First-principles data

We ran DFT-PBEsol on AuCuZnAl (F-43m) and found that its atomic volume is 14 A^3/atom.
We ran PET-MAD-S 1.6+D3(BJ) (machine-learned potential) on Cd2HgZn3S6 (P3m1) (-1% biaxial strain in the (10-10) plane) and found that its atomic volume is 22 A^3/atom.
As measured, unstrained LaPtSn (Pnma) has a volume of 23.63 Å³/atom (diffraction). When LaPtSn (P-6m2) (-2.4% equibiaxial strain in (11-20)) is calculated with PET-MAD-S 1.6 (machine-learned potential), the atomic volume is 25 A^3/atom.
When Ti4TaV3C4 (R3m) is calculated with GFN1-xTB (tight binding), the atomic volume is 11 A^3/atom.